{"compound": "La4PdCuZn2", "space_group": "P-6m2", "method": "r2SCAN+D3(BJ)", "remark": "without LO-TO splitting", "ω_max(Γ) [cm⁻¹]": 198}
{"compound": "Pd2Al3", "space_group": "P63/mmc", "system": "at 6 GPa", "method": "PBEsol", "average volume per atom [Å^3/atom]": 16}
{"compound": "PbSc3O", "space_group": "Pm-3m", "method": "SCAN", "average volume per atom [Å^3/atom]": 18}
{"compound": "BiSc", "space_group": "Pm-3m", "method": "HSE06", "remark": "doubtful", "average Fermi velocity [10⁵ m/s]": 3.939}
{"compound": "GaV2O6", "space_group": "C2/m", "method": "WC", "magnetization M [Bohr magnetons per atom]": 0.1}
{"compound": "MgZrRhIn", "space_group": "F-43m", "method": "HSEsol", "calculated minimum direct band gap [eV]": 1.641, "hole eff. mass (directional harmonic avg.) [m₀]": 0.698}
{"compound": "Pt10PbGe", "space_group": "Pmmm", "system": "on the lattice of Pt10SnPb", "method": "r2SCAN", "average nearest-neighbor distance ⟨dNN⟩ [Å]": 2.782, "mean bond length between the Ge site and its 12 nearest neighbours [Å]": 2.779}
{"compound": "LaCoSn4", "space_group": "Cmcm", "system": "on the lattice of LaCoIn4", "method": "PBEsol", "average DOS within approximately ±0.4 eV of the Fermi level [states/eV per atom]": 0.580}
{"compound": "Sn4PtIr3Mn4", "space_group": "P-43m", "system": "ferromagnetic alignment", "method": "PBEsol", "cell parameter a [Å]": 6.078, "mass per unit volume [g/cm³]": 10.85, "average nearest-neighbor distance ⟨dNN⟩ [Å]": 2.624}
{"compound": "RuCoCuAl", "space_group": "P4mm", "method": "LDA (VWN)", "average DOS within approximately ±0.2 eV of the Fermi level [states/eV per atom]": 1.304, "average Fermi velocity [10⁵ m/s]": 2.426, "spin polarization around the Fermi energy [%]": -30.49, "maximum site-projected spin moment [μB]": 0.876}
{"compound": "CdI2-type HfSe2", "method": "GW (G₀W₀@PBE)", "calculated minimum direct band gap [eV]": 2.441, "experiment": "smallest direct gap = 2.02 eV (1T, reflectivity)"}
{"compound": "Ga2CuTi", "space_group": "Cmcm", "method": "PET-MAD-S 1.6 (machine-learned potential)", "modulus of rigidity (Hill average) [GPa]": 47.28, "Young's modulus (Voigt–Reuss–Hill average) [GPa]": 125.5, "Poisson's ratio (Voigt–Reuss–Hill average)": 0.328, "longitudinal sound speed in the polycrystalline material [km/s]": 5.109, "polycrystalline transverse sound velocity [km/s]": 2.587, "Debye temperature from elastic wave velocities [K]": 352.1}
{"compound": "Ba2Fe3O5", "space_group": "Cmmm", "method": "PBEsol", "magnetization M [Bohr magnetons per atom]": 0.8}
{"compound": "In2Zr3", "space_group": "R-3m", "system": "at a pressure of 2 GPa", "method": "r2SCAN", "average DOS within approximately ±0.2 eV of the Fermi level [states/eV per atom]": 0.903}
{"compound": "Pt3SnTe8", "space_group": "P-3m1", "system": "(0001) biaxial strain, ε = +2%", "method": "r2SCAN+D3(BJ)", "average volume per atom [Å^3/atom]": 27}
{"compound": "Al3BAs4", "space_group": "Cm", "system": "on the lattice of Ga3BAs4", "method": "PBEsol", "bulk modulus [GPa]": 82}